CeCoIn5 (P4/mmm, No. 123) / LAK / a: 4.804 angstrom / cell length c: 7.616 angstrom [measured: a = 4.613, c = 7.551 Å (time-of-flight neutron powder diffraction)]
Sr (Fm-3m, No. 225) / rev-vdW-DF2 / shear modulus (isotropic average): 7.20 GPa / aggregate Young's modulus: 18.1 GPa / effective isotropic Poisson ratio: 0.259 / C11: 15.3 GPa / C12: 11.1 GPa / C13: 11.1 GPa [measured: shear modulus = 6.1 GPa (fcc), Young's modulus = 15.69 GPa (polycrystal, 298 K), Poisson's ratio = 0.28 (fcc, polycrystal), C11 = 17 GPa (from measured phonon spectra), C12 = 12.04 GPa (from measured phonon spectra)]
Ba3ThSe7 (Imm2, No. 44) / optB88-vdW / a: 5.845 angstrom / b-axis length: 12.520 angstrom / cell length c: 9.569 angstrom
chalcopyrite CuGaS2 / PBEsol / shear modulus (isotropic average): 38.3 GPa / aggregate Young's modulus: 100 GPa / effective isotropic Poisson ratio: 0.310 / C11: 119 GPa / C12: 71.7 GPa / C13: 72.5 GPa
orthorhombic GeSe, on the r2SCAN+rVV10 structure / mTASK / theoretical smallest direct gap: 1.50 eV [measured: smallest direct gap = 1.21 eV (orthorhombic layered, 300 K, photoreflectance)]
LuNi2B2C (I4/mmm, No. 139) / optB86b-vdW / average volume per atom: 10.5 Å³ per atom
NbAu2 (P6/mmm) / rev-vdW-DF2 / average volume per atom: 17.2 Å³ per atom [measured: volume = 16.69 Å³/atom (diffraction)]
orthopyroxene MnGeO3 / vdW-DF3-opt2 / a: 5.475 angstrom / b-axis length: 19.336 angstrom / cell length c: 9.253 angstrom [measured: a = 5.437, b = 19.245, c = 9.228 Å (diffraction, on the paper's own axes)]
gamma′-Ni3Al (Pm-3m) / rev-vdW-DF2 / Ni spin moment: 0.26 μ_B [measured: ordered moment = 0.075 μB (cubic Cu3Au type (L1_2), for Ni, magnetisation)]
CsCdAuS2 (Cmme, No. 67) / r2SCAN+D3 / formation energy: -0.88 eV per atom
monoclinic CuO / PBEsol / Cu spin moment: 0.00 μ_B [measured: ordered moment = 0.65 μB (for Cu)]
CuFeSe2 (P-42m, No. 111) / vdW-DF-cx / theoretical E_gap: 0.23 eV
SrO2 (I4/mmm, No. 139) / BLYP / formation energy: -1.97 eV per atom [measured: formation enthalpy = -633.4 kJ/mol (298 K)]
Nb3Ir (Pm-3n) / r2SCAN+D4 / a: 5.139 angstrom [measured: a = 5.139 Å (A15)]
brunogeierite (Fe2GeO4), on the r2SCAN+U structure / G0W0@HSE06 / theoretical smallest direct gap: 2.57 eV [measured: optical gap = 2.3 eV (spinel, single crystal, approximate, optical absorption edge)]
andradite (Ca3Fe2Si3O12) / optB88-vdW / average volume per atom: 11.1 Å³ per atom [measured: volume = 10.94 Å³/atom (100 K, diffraction)]
Eu9MgB20O41S2 (P63/m, No. 176) / PBEsol / formation energy: -2.73 eV per atom
cubic perovskite KMnF3 (Pm-3m, No. 221) / LDA / a: 4.078 angstrom [measured: a = 4.182 Å (cubic perovskite, X-ray diffraction)]
ilmenite FeTiO3 (R-3, No. 148) / r2SCAN+U, at 300 K with vibrations / average volume per atom: 10.7 Å³ per atom [measured: volume = 10.53 Å³/atom (diffraction)]
C14 NbFe2 / optB88-vdW / a: 4.753 angstrom / cell length c: 7.855 angstrom [measured: a = 4.82, c = 7.87 Å (MgZn2 type (C14))]
C15 CaAl2 (Fd-3m, No. 227) / r2SCAN+D3 / B_0: 63 GPa [measured: bulk modulus = 47 GPa]
Si / PET-OMat, harmonic, on a structure that the potential relaxed and DFT didn't (remark: the same as without the splitting, since it has no polar mode) / highest zone-centre mode frequency (LO/TO splitting included): 506 cm⁻¹ [measured: zone-centre LO phonon = 64 meV, or 516 cm⁻¹ (298 K)]
K3B6O10Br (R3m) / r2SCAN / theoretical smallest direct gap: 5.93 eV
TmFeO3 (Pnma, No. 62) / RPBE / average volume per atom: 11.5 Å³ per atom [measured: volume = 11.10 Å³/atom (diffraction)]
C15 TaV2 / revTPSS / magnetic moment per atom: 0.00 μB/atom
hexagonal WC (P-6m2) / revTPSS / average volume per atom: 10.3 Å³ per atom [measured: volume = 10.38 Å³/atom (300 K, diffraction)]
half-Heusler HfCoSb / HSE06+D3 / C33: 346 GPa / C44: 92.8 GPa / C66: 92.8 GPa
cubic Mg2Sn / B3LYP / C33: 83.5 GPa / C44: 35.9 GPa / C66: 35.9 GPa [measured: C44 = 36.6 GPa (sound velocities)]
α-Fe2O3 / r2SCAN+rVV10 / formation energy: -1.73 eV per atom [measured: formation enthalpy = -822.2 kJ/mol (trigonal, 293 K)]
Bi12GeO20 (I23) / MS2 / C33: 125 GPa / C44: 26.6 GPa / C66: 26.6 GPa [measured: C44 = 24.9 GPa (cubic, single crystal, 298 K)]
ZnO / HSE06 / a: 3.253 angstrom / cell length c: 5.225 angstrom [measured: a = 3.249, c = 5.207 Å (wurtzite, 298 K, natural zincite)]
Ba(IO3)2·H2O (C2/c, No. 15) / r2SCAN / formation energy: -1.14 eV per atom [measured: formation enthalpy = -316 kcal/mol for Ba(IO3)2(H2O) (298 K)]